Crystal, Symmetry, Case, Theory, Remark, Result, lab value
PdAl2, Fm-3m, "Co substituting for Pd, 1 in 8", PBEsol, -, average DOS within approximately ±0.4 eV of the Fermi level 0.424 states/eV per atom, -
cubic RhPdAgIn, F4̄3m, "Ni_{Pd}, 1 of 8 replaced", r2SCAN, -, lattice parameter along the a axis 6.370 angstrom; average distance from the dopant site to its 8 nearest neighbors 2.715 angstrom; relative change in volume per atom -0.750 %, -
monoclinic NiBF₅, C2/c, "O_{F} (site 1 of 3), 1 of 20 replaced", RS-DDH, not the ground state, calculated maximum gap around the Fermi energy 5.772 eV; calculated energy gap between occupied and unoccupied states 5.772 eV; total spin magnetic moment of the cell 9 Bohr magnetons; maximum local spin moment 1.827 Bohr magnetons, -
monoclinic Ca₃Zn₈In₃, C2/m, "Si_{In} (8-fold site), 1 of 6 replaced", HSE06, -, average DOS within approximately ±0.4 eV of the Fermi level 0.324 states/eV per atom, -
trigonal AgMnSe₂, P3̄m1, "neutral v_{Se}, cell size N_atoms = 36", HSEsol, -, total spin magnetic moment of the cell 37.75 Bohr magnetons; maximum local spin moment 4.450 Bohr magnetons, -
CsCl-type CaPd, Pm-3m, "(110) surface, 14.7 Å film", r2SCAN, -, surface energy 0.8 J/m², -
trigonal ordered Cd₀.₇₅Zn₀.₂₅S₀.₅Te₀.₅, P3m1, -, Stillinger-Weber (force field), -, elastic constant C44 26.71 GPa; Poisson's ratio ν_H in the Hill approximation 0.281; longitudinal wave velocity of the polycrystalline aggregate 4.092 km/s; transverse wave speed c_T in a polycrystalline solid 2.258 km/s; elastic-constant Debye temperature T_D 247.3 K, -
orthorhombic Y₃Cu₄Si₃Ge, Imm2, -, r2SCAN, -, cell volume per atom 17 A^3/atom, -
orthorhombic Ba₂SrMgSi₂, Pmc2₁, -, MACE-MPA-0 (machine-learned potential), -, incompressibility 36 GPa, -
orthorhombic Zr₆FeCo₅, Cmmm, -, HSE06, -, average DOS within approximately ±0.4 eV of the Fermi level 0.395 states/eV per atom; spin polarization near the Fermi level 38.99 %; maximum local spin moment 2.061 Bohr magnetons, -
rhombohedral GaBSb₂, R3m, "neutral v_{Sb} (next to 1 B and 3 Ga), relative to the pure elements, supercell of 28 atoms", TPSS, doubtful: it includes the strain energy of another functional's geometry, formation energy E_f 0.5 eV, -
tetragonal LaPd₂Ga₂(100), P4/nmm, slab thickness = 8.8 Å, PBEsol, -, work function Φ 4.0 eV, -
LiInI4O12, -, sheet, r2SCAN-L, -, EA 3.6 eV, -
KIO3, Pmn21, -, r2SCAN, -, calculated density 4.046 g/cm³; average nearest-neighbor distance 2.048 angstrom; lattice parameter along the a axis 6.237 angstrom; b lattice parameter 4.431 angstrom; cell length c 6.356 angstrom; mean K–neighbor distance (12 nearest neighbors) 3.172 angstrom, KIO3 (monoclinic): density = 3.93 g/cm³ (305 K)
Na2NiVF7, Imma, "neutral Na vacancy (site 1 of 2), 44-atom cell", r2SCAN, not the ground state, average outward movement of the atoms coordinating the defect site 0.115 angstrom; max. displacement of host atoms 0.264 angstrom, -
stannite Cu₂ZnSnS₄, -, "Pt_{Zn}, 1 of 4 replaced", r2SCAN, "doubtful: the moment doesn't fit the electron count, so bands are partly filled on this k-mesh", calculated energy gap between occupied and unoccupied states 0.000 eV, -
orthorhombic Ni₅Si(010), Pmmn, slab thickness = 10.9 Å, PBEsol+DMFT, -, calculated E_gap 0.0 eV, -
cubic Ra₂CaSeO₆(110), Fm3̄m, slab thickness = 8.8 Å, r2SCAN, -, surface energy 1.3 J/m², -
CuPN2, I-42d, "Mo substituting for P, 6.25% Mo", HSE06, "doubtful: differences from other cells or methods may come from unequal k-meshes, smearings or other settings", maximum local spin moment 0.562 Bohr magnetons, -
cubic ZnO₂(001), Pa3̄, slab thickness = 4.9 Å, WC, -, EA 3.2 eV, -
rhombohedral PtCu₆, R3̄m, -, PET-MAD-S 1.6 (machine-learned potential), -, cell volume per atom 12 A^3/atom, -
orthorhombic Cs₄TlBi₃, Pmm2, "neutral v_{Tl}, cell size N_atoms = 32", HSE06, -, average DOS within approximately ±0.4 eV of the Fermi level 0.351 states/eV per atom, -
monoclinic TaV₃CrRh, Pm, -, OFR2, doubtful: it includes the strain energy of another functional's geometry, mixing energy relative to V₄CrRh and Ta₄CrRh in the Cmmm structure 30.54 meV atom⁻¹, -
orthorhombic HfZr₂AlC, Cmc2₁, -, r2SCAN+SOC, -, average DOS within approximately ±0.4 eV of the Fermi level 0.599 states/eV per atom, -
orthorhombic CuNi₃Al₆, Amm2, -, r2SCAN, -, mean Cu–neighbor distance (8 nearest neighbors) 2.524 angstrom, -
tetragonal CoMg₃In, P4/mmm, -, RPA@r2SCAN, -, heat of formation 0.2 eV atom⁻¹, -
triclinic Pb₅CdSe₃Te₃, P1, "Bi_{Te} (next to 1 Cd and 5 Pb), 1 of 6 replaced", HSE06, -, substitution energy 1.8 eV, -
Pd8AuSn2, Immm, "(001) surface, 12.0 Å film", PBEsol, -, surface energy 1.6 J/m², -
rhombohedral YGaSe₂(112̄0), R3̄m, slab thickness = 10.1 Å, PET-OMat-S (machine-learned potential), -, surface energy 0.6 J/m², -
monoclinic Hg₂TeBr₃, P2₁/c, "In_{Hg} (4-fold site), dopant: In, 6.25%", HSE06+D3(BJ), -, calculated maximum gap around the Fermi energy 1.705 eV; calculated energy gap between occupied and unoccupied states 0.784 eV; total spin magnetic moment of the cell 1 Bohr magnetons; maximum local spin moment 0.321 Bohr magnetons, undoped Hg2TeBr3 (P21/c): band gap = 2.03 eV (optical absorption edge)
La6YSe8, I4/mmm, "neutral Y-on-La antisite, 30-atom cell", PBEsol, -, average DOS within approximately ±0.4 eV of the Fermi level 0.494 states/eV per atom, -
TaTi2O6, P42/mnm, "(001) surface, 4.5 Å film", HSEsol, -, maximum local spin moment 0.367 Bohr magnetons, -